Calculated properties

Cl5K2P (#107); DFT (PBEsol); energy of formation: -1.34 eV per atom
LaAgZnAl2 (Imm2); DFT (PBEsol); bulk modulus: 82 GPa
CmNi2 (#227); DFT (r2SCAN) (remark: not the ground state); energy of formation: -0.38 eV per atom
Al2Cu2S3Se (#5), -1% [010] uniaxial strain; hybrid DFT (HSE06); longest distance from Se to its first shell of neighbours: 2.453 Å; mean transverse strain: 0.365 %
rubidium indium scandium sulfide Rb2InScS4 (#164); PET-MAD-S 1.6 (machine-learned potential); volume: 24.9 Å³ per atom
Ag, -0.8% [111] uniaxial strain; hybrid DFT (HSE06); calculated band gap: 0.00 eV [experimental value: unstrained Ag (Fm-3m): band gap 0 eV (a metal, no gap)]
rhombohedral Al4C3 (#166), -1.5% [1-100] uniaxial strain; PET-OMat-S (machine-learned potential); mean lattice thermal conductivity at 300 K: 23.15 W/(m K); lattice thermal conductivity across the c axis at 300 K: 24.94 W/(m K); lattice thermal conductivity along the c axis at 300 K: 19.57 W/(m K); mean lattice thermal conductivity at 300 K with a single isotope of each element: 23.20 W/(m K)
cubic O2Zn; QSGW; calculated band gap: 6.13 eV [experimental value: O2Zn (Pa-3): band gap 4.6 eV (nanostructure, optical absorption)]
scandium tantalum boride ScTaB4 (#71); r2SCAN+SOC; energy of formation: -0.95 eV per atom
Ta3Pt (Pm-3n); MS2; density of states within about 0.2 eV of the Fermi level: 1.165 states/eV per atom
Au3Ga3S3SeTe2 (#157); r2SCAN+D3(BJ); density of states within about 0.4 eV of the Fermi level: 0.344 states/eV per atom
Br2ClK3 (#164), under 2 GPa pressure; TASK; calculated smallest direct gap: 8.146 eV